First-principles data

According to DFT-HSE06, HfSnS3 (Pnma) has a V/N of 25.3 Å3/atom. In the lab, it shows a volume of 23.42 Å³/atom (diffraction).
At the DFT-r2SCAN level, CaBr2 (Pnma) shows a V/N of 28.5 Å3/atom. Experiment gives CaBr2 (Pnnm) a volume of 32.74 Å³/atom (diffraction).
At the optB86b-vdW level, BiClF2 (R3m, rhombohedral) shows a V/N of 18.4 Å3/atom.
At the DFT-PBEsol level, Tc2SrP2 (I4/mmm, tetragonal) shows a V/N of 17.7 Å3/atom.
At the DFT-r2SCAN level, BeHg2BiF7 (P1, triclinic) shows a V/N of 15.3 Å3/atom.
According to DFT-r2SCAN, Sn2MgLi2 (I4/mmm, tetragonal) has a V/N of 20.5 Å3/atom.
At the r2SCAN+rVV10 level, Ta3O7F (P2/m, monoclinic) shows a V/N of 13.3 Å3/atom.
According to r2SCAN+rVV10, Ga2Mg3As4 (P-3m1, trigonal) has a V/N of 22.5 Å3/atom.
At the DFT-r2SCAN level, Th2TiOsIr2Al8 (Cmcm) shows a V/N of 17.4 Å3/atom.
At the DFT-r2SCAN level, CuTh3PO5 (P3m1) shows a V/N of 15.9 Å3/atom.
According to DFT-r2SCAN, Sn6Nb6Y (P6/mmm, hexagonal) has a V/N of 21.4 Å3/atom. As measured, Sn6Nb6Y (P6/mmm) has a volume of 20.92 Å³/atom (293 K, diffraction).
At the DFT-r2SCAN level, Zr4Li6S11 (C2/m, monoclinic) shows a V/N of 18.8 Å3/atom.
At the DFT-r2SCAN level, CuHoGeCl6 (R3, rhombohedral) shows a V/N of 26.3 Å3/atom.
At the DFT-r2SCAN level, PdOsV6 (Pm-3, cubic) shows a V/N of 13.5 Å3/atom.
At the r2SCAN+rVV10 level, Y2Ga3Ge3 (Amm2) shows a V/N of 20.7 Å3/atom.
At the DFT-r2SCAN level, BaMgGeS4 (I-4) shows a V/N of 26.6 Å3/atom.
According to DFT-r2SCAN, Cd2LaTlSe4 (P-3m1, trigonal) has a V/N of 30.8 Å3/atom.
At the DFT-r2SCAN level, TiCaNa2O4 (I-42m, tetragonal) shows a V/N of 15.3 Å3/atom.
According to DFT-r2SCAN, PtNaB (P6_3/mmc, hexagonal) has a V/N of 16.9 Å3/atom.
At the DFT-r2SCAN level, GaPt2Ni4Te2 (I4mm, tetragonal) shows a V/N of 15.8 Å3/atom.
According to r2SCAN+rVV10, RbBCl4 (I4_1/a, tetragonal) has a V/N of 26.5 Å3/atom.
At the r2SCAN+rVV10 level, yttrium sulfide (Ia-3, cubic) (nonmagnetic calculation) shows a V/N of 25.4 Å3/atom. In experiments on Y2S3 (P21/m), the volume is 23.57 Å³/atom (293 K, diffraction).
According to r2SCAN+D4, Hg3SiSe2F6 (P-3m1) has a V/N of 16.8 Å3/atom.
At the HSE06+D3 level, cubic perovskite barium zirconate shows a V/N of 14.4 Å3/atom. Measurements on it find a volume of 14.73 Å³/atom (diffraction).